DFT results

We ran PBE on a neutral carbon self-interstitial in Nb2AlC MAX phase (space group P6_3/mmc) (32-atom cell) and found that its largest atomic shift in the host crystal is 0.179 Å.

We ran WC on a neutral niobium-on-lithium antisite defect in ilmenite-type LN (space group R-3) (40-atom cell) and found that its total spin moment per cell is 1.97 μ_B and its largest local spin magnetic moment μ_spin is 0.636 μ_B.

In the lab, SiO2 (quartz, P3121) shows a mean surface energy of 0.78 J/m² (powder). When an α-quartz silicon dioxide(0001) slab (5.5 Å film) is calculated with PW91 (remark: doubtful: it includes the strain energy of another functional's geometry), the specific surface energy is 2.24 J/m².

We ran PBEsol on a (100) film of SnSb (about 15 Å thick, with Pb for the outermost Sn) and found that its average DOS within approximately ±0.2 eV of the Fermi level is 0.448 states/eV per atom.

When WSSe (P3m1) is measured, the optical gap is 1.89 eV (film, 1 layer, 4 K, reflectance contrast and photoluminescence). We ran HSE06 on a sheet of 2H-WSSe (space group P63mc) (2 layers) and found that its computed E_gap is 1.57 eV.

When a (100)-oriented slab of CsCNS (about 8 Å thick) is calculated with PBE, the ionization energy is 5.43 eV.

In experiments on bulk ZrO2 (monoclinic, P21/c), the smallest direct gap is 5.3 eV (electron energy loss spectroscopy). We ran HSE06@PBE on an anatase-type zirconium oxide(001) slab (8.0 Å film) and found that its computed direct band gap is 5.413 eV.

When an orthorhombic ordered Ta0.5Nb0.5N(100) slab (space group Imm2) (4.4 Å film) is calculated with WC, the WF is 3.67 eV.

When BaSr (space group Pm-3m) is calculated with PBEsol, the isotropic aggregate VS is 1.335 km s⁻¹ and the θD from elastic constants is 116.2 K.

We ran PBE+D3(BJ) on monoclinic AuGaO3 (space group Cc) (remark: doubtful) and found that its conduction-band effective mass is 1.67 mₑ.

When a neutral As vacancy in TaSiAs (space group P4/nmm) (under +1% of biaxial strain in the (001) plane, 24-atom cell, from the pure elements) is calculated with PET-OMAD-S (machine-learned potential), the defect formation enthalpy ΔHf is 2.41 eV.

We ran PBE on monoclinic ordered Sc0.5In0.5N (space group C2/m) and found that its conduction-band effective mass is 0.59 mₑ.

In experiments on BaS (cubic, Fm-3m), the ionisation energy is 4.9 eV (298 K, photoelectric threshold). We ran BLYP+D3(BJ) on a rock-salt barium sulphide(110) slab (9.1 Å film) and found that its ionization energy is 3.17 eV.

We ran PET-OMat-S (machine-learned potential) on cobalt replacing nickel in rhombohedral Li4NiHg2Sn (space group R3m) (1 in 4) and found that its energy of substitution is 0.72 eV.

We ran HSE06 on orthorhombic ordered Sc0.75Ga0.25N (space group Cmmm) and found that its computed E_gap is 1.52 eV.

We ran r2SCAN on phosphorus replacing germanium (site 1 of 4) in monoclinic ordered Sn0.2Ge0.8 (space group C2/m) (12.5% P) and found that its average DOS within approximately ±0.4 eV of the Fermi level is 0.141 states/eV per atom.

When cubic ordered AlAs0.75P0.25 (space group P-43m) is calculated with r2SCAN, the estimated Vickers hardness (empirical correlation) is 6.999 GPa, the longitudinal sound speed in the polycrystalline material is 6.471 km s⁻¹, the isotropic aggregate VS is 3.703 km s⁻¹ and the θD from elastic constants is 435.0 K.

When WMoSTe3 (space group C2/m) is calculated with HSE06, the computed direct band gap is 1.386 eV.

We ran PBE on a neutral Ge-on-Si antisite in Si4Ge3C (space group P-42m) (under -3% of biaxial strain in the (001) plane, 32-atom cell) and found that its average DOS within approximately ±0.4 eV of the Fermi level is 0.121 states/eV per atom.

When a trigonal CaMg2Bi2(0001) slab (space group P-3m1) (7.6 Å film) is calculated with WC, the computed E_gap is 0.70 eV.

We ran PBE on the (100) surface of NbW2 (space group Fmmm) (4.8 Å film) and found that its WF is 3.94 eV.

We ran r2SCAN on a neutral antimony monovacancy (site 1 of 2) in rhombohedral Al7P3As2Sb2 (space group R3m) (56-atom cell) and found that its mean radial shift ⟨Δr⟩ of the defect's first neighbours (negative if inward) is -0.226 Å and its largest atomic shift in the host crystal is 0.445 Å.

We ran PET-OMAD-S+D3(BJ) (machine-learned potential) on orthorhombic ordered In0.6Ga0.4P0.8As0.2 (space group Imm2) and found that its E_form is -0.21 eV/atom.

Experimentally, bulk SiC (2H, P63mc) has a band gap of 3.3 eV (indirect). We ran PBE+D3 on a 2H-silicon carbide(11-20) slab (9.2 Å film, hydrogen-capped) and found that its computed E_gap is 2.83 eV.